Computed values

Formula	Space group	Case	Method	Mean atomic volume [Å3/atom]	experiment
Pb₂BiTaO₆	Amm2	-0.75% (001) biaxial strain	GGA-PBEsol	17	-
Ni₃Fe	R3̄m	-	GGA-PBE	11	Ni3Fe (Pm-3m): volume 11.14 Å³/atom (diffraction)
Cu₂GaBS₄	I4̄	-	PET-OMAD-S (machine-learned potential)	16	-
K3Sb	P63/mmc	-	PET-OMAD-S+D3(BJ) (machine-learned potential)	38	volume 42.02 Å³/atom (diffraction)